Crystal & Symmetry & System & Functional & Result & experimental value \\
\hline
Sr-Ga-Al compound SrGa$_{2}$Al$_{2}$ & I4/mmm & (110)-oriented surface & r2SCAN & surface formation energy 0.90 J m-2 & - \\
YO(NO$_{3}$) & Pcca & (010)-oriented surface & band alignment in G0W0 (on r2SCAN's bands) & G0W0 ionization potential 9.61 eV; E$_{vac}$ − E$_{CBM}$ (G0W0, most stable face) 3.77 eV & - \\
B20 OsSi & - & - & r2SCAN & volume 13.5 Å^3/atom & volume = 13.22 Å³/atom (diffraction) \\
hafnium zirconium zinc antimonide Hf$_{2}$Zr$_{8}$ZnSb$_{5}$ & I422 & face: (0 0 1) & PBEsol & proportion of the equilibrium crystal habit covered by {001} faces 1.6 % & - \\